First-principles data

formula & space group & system & theory & remark & result & experiment \\
\hline
black P & Cmce & - & rev-vdW-DF2 & - & mean atomic volume 19.3 Å³/atom & volume 19.03 Å³/atom (293 K, diffraction) \\
Na/B co-substituted wurtzite ZnO with cation-site fractions of 4.17% Na and 4.17% B & - & cell and ions relaxed to zero stress, one Zn$_{44}$Na$_2$B$_2$O$_{48}$ SQS cell, single ferroelectric domain & DFT-r2SCAN & the same calculation in r2SCAN+rVV10 missed its lab check & piezoelectric coefficient d$_{33}$ 10.8 pm/V; piezoelectric coefficient d$_{31}$ -5.4 pm/V; piezoelectric coefficient d$_{15}$ -12.3 pm/V; piezoelectric strain coefficient d33,f of a laterally clamped film, along c 5.44 pm/V & - \\